DFT results

Task: estimate the GW (G0W0@PBE) result for Ga3InN4 (P3m1, trigonal).
Answer: calculated minimum direct energy gap 1.229 eV
Experiment gives Ga3InN4 (alloy, P63mc) a band gap of 2.55 eV (film, 105 nm, 295 K, optical transmission).

Q: What does rev-vdW-DF2 give for silver aluminum telluride (I-42d, tetragonal) (+1.5% uniaxial strain along [100])?
A: The calculated minimum direct energy gap is 1.217 eV.
Experiment gives unstrained AgAlTe2 (I-42d) a band gap of 2.27 eV (300 K, room-temperature measurement quoted from Tell et al.).

Q: What does PBE0@PBE give for TaBiCs4Cl12 (R-3m, rhombohedral) (+1% biaxial strain in the (0001) plane)?
A: The calculated minimum direct energy gap is 3.130 eV.

Q: What does rVV10 give for MoWS4 (P-3m1, trigonal)?
A: The calculated minimum direct energy gap is 1.378 eV.
Experiment gives Mo0.5W0.5S2 (alloy, 2H, P63/mmc) a smallest direct gap of 1.94 eV (80 K, reflectance spectroscopy).

Q: What does optB88-vdW give for Mo2S3Se (P3m1)?
A: The calculated minimum direct energy gap is 1.144 eV.

Task: estimate the GW (G0W0@PBE) result for wurtzite gallium nitride (+4.5% shear strain between [1-100] and [0001]).
Answer: calculated minimum direct energy gap 2.941 eV
In experiments on unstrained GaN (wurtzite, P63mc), the band gap is 3.39 eV (298 K).

Q: What does GW (G0W0@PBE) give for lithium zinc phosphide (F-43m, cubic) (+2.25% uniaxial strain along [110])?
A: The calculated minimum direct energy gap is 2.279 eV.

Task: estimate the r2SCAN+D3(BJ) result for Al3GaP2Sb2 (P-4m2, tetragonal) (+2% biaxial strain in the (001) plane).
Answer: calculated minimum direct energy gap 1.063 eV

Task: estimate the HSE06@PBE result for a sheet of GaInSSe (+1.5% biaxial strain in its plane).
Answer: calculated minimum direct energy gap 2.178 eV

Task: estimate the GW (G0W0@PBE) result for B20 ruthenium monosilicide (remark: doubtful: the step to a band edge, which was taken from another method's bands, may not hold here).
Answer: calculated minimum direct energy gap 0.395 eV
In experiments on it, the band gap is 0.31 eV (activated resistivity).

Task: estimate the r²SCAN result for zirconium titanate (I-4m2, tetragonal) (+2% biaxial strain in the (001) plane).
Answer: calculated minimum direct energy gap 2.818 eV
Measurements on unstrained ZrTiO4 (alloy, Pbcn) find a band gap of 3.65 eV (diffuse reflectance at room temperature).

Task: estimate the r²SCAN result for Sn3SiC4 (P-43m) (+0.75% biaxial strain in the (001) plane).
Answer: calculated minimum direct energy gap 1.975 eV

Task: estimate the PBEsol result for a sheet of indium monotelluride.
Answer: calculated minimum direct energy gap 1.388 eV

Task: estimate the HSE06 result for SbGaN2 (P3m1, trigonal).
Answer: calculated minimum direct energy gap 1.173 eV

Q: What does B3PW91 give for hexagonal diamond Si (P63/mmc)?
A: The calculated minimum direct energy gap is 2.199 eV.
Measurements on Si (diamond, Fd-3m) find a smallest direct gap of 3.4 eV (approximate).

Q: What does HSE03 give for Ge2HfTiO6 (I4mm, tetragonal)?
A: The calculated minimum direct energy gap is 3.736 eV.